Calculations on AlCuPtRu (F-43m) with PBEsol yield a calculated band-gap energy of 0.00 eV.
With LDA (VWN), we obtain for CdFe6Ga (P4/mmm) a calculated band-gap energy of 0.00 eV.
With HSE06+D3(BJ), we obtain for Mo2S5Te3W2 (P3m1) a calculated band-gap energy of 0.39 eV.
Calculations on Te3Y8 (C2/m) (under biaxial strain of +2% in the (100) plane, other dimensions fixed) with r2SCAN yield a calculated band-gap energy of 0.00 eV.
Calculations on RhPt6Ag3 (P3m1) with HSE06 yield a calculated band-gap energy of 0.00 eV.
With LDA, we obtain for S7TeTiW3 (P3m1) a calculated band-gap energy of 0.00 eV.
With AM05, we obtain for Co2Si2Y (I4/mmm) (pressurized to 5 GPa) a calculated band-gap energy of 0.00 eV.
With HSE06, we obtain for delta-AlF6K3 (under biaxial strain of +2% in the (001) plane, other dimensions fixed) a calculated band-gap energy of 8.31 eV.
Calculations on Mo8Nb (I4/mmm) (ε_biax = -1% in the (001) plane) with HSE06 yield a calculated band-gap energy of 0.00 eV.
With HSE06, we obtain for ClHOSr (C2/m) a calculated band-gap energy of 6.39 eV.
Calculations on In2S3Sb2Te3 (P2/m) (+2.4% shear, axes [100] and [010]) with TM yield a calculated band-gap energy of 0.00 eV.
With r2SCANh, we obtain for RbInBiH (P3m1) (on the lattice of CsInBiH) (remark: doubtful) a calculated band-gap energy of 0.52 eV.
Calculations on Ti3GeO (Cmcm) with PBEsol+DMFT yield a calculated band-gap energy of 0.00 eV.
Calculations on Co3MoRu3Ta (P-4m2) (+0.75% shear, axes [100] and [001]) with LDA yield a calculated band-gap energy of 0.00 eV.
Calculations on O2SSeTe2 (Pm) (ε_biax = -1% in the (001) plane) with HSE06+D3 yield a calculated band-gap energy of 2.40 eV.
Calculations on Al2AsGa2Sb3 (C2) with HSEsol yield a calculated band-gap energy of 1.23 eV.
With HSE03, we obtain for Ga2HgS2Se2 (P1) a calculated band-gap energy of 2.00 eV.
With HSE06, we obtain for Li7TaO6 (R3) (+3% shear strain between [11-20] and [1-100]) a calculated band-gap energy of 6.13 eV.
With r2SCAN, we obtain for FeTi2Si2 (Immm) a calculated band-gap energy of 0.00 eV.
Calculations on CoO2Sr2Te2Zn (P3m1) with HSE06 yield a calculated band-gap energy of 1.77 eV.
Calculations on SiC (I-4) with PBEsol yield a calculated band-gap energy of 0.85 eV. In experiments on SiC (α (hexagonal), P63mc), the band gap is 3.0 eV.
Calculations on CsMnO4Rb2 (I-4) with r2SCAN yield a calculated band-gap energy of 1.86 eV.
Calculations on Sr3SiO (Pnma) with PBEsol yield a calculated band-gap energy of 0.28 eV. As measured, it has an optical gap of 0.84 eV (from a Tauc plot for a direct gap, at room temperature, by diffuse reflectance, on a pressed powder).
Calculations on Mg2Mo4NiRh5 (I4/mmm) (ε_biax = -2% in the (001) plane) with PBEsol yield a calculated band-gap energy of 0.00 eV.
Calculations on B12Np (Fm-3m) with HSE06 yield a calculated band-gap energy of 0.00 eV.
Calculations on Se (C2221) (+1% uniaxial strain along [100]) with evGW0@r2SCAN yield a calculated band-gap energy of 1.82 eV. Experiment gives unstrained Se (P3121) a band gap of 1.8 eV (0 K).
With rev-vdW-DF2, we obtain for PtSbTa5V (Pmm2) a calculated band-gap energy of 0.00 eV.
With MGGAC, we obtain for ordered Si0.75Ge0.25C (P3m1) a calculated band-gap energy of 2.54 eV.
With MS1, we obtain for GeHf2SiV2 (Cmmm) a calculated band-gap energy of 0.00 eV.
With HSE06, we obtain for 4H-SZn (ε_biax = +1% in the (11-20) plane) a calculated band-gap energy of 3.25 eV. In the lab, unstrained SZn (4H, P63mc) shows a band gap of 3.85 eV.
With vdW-DF-C09, we obtain for Mg2SeTe5Zn4 (P3m1) a calculated band-gap energy of 0.86 eV.
With GW (G0W0@r2SCAN), we obtain for Br6GeSr (Fm-3m) a calculated band-gap energy of 2.70 eV.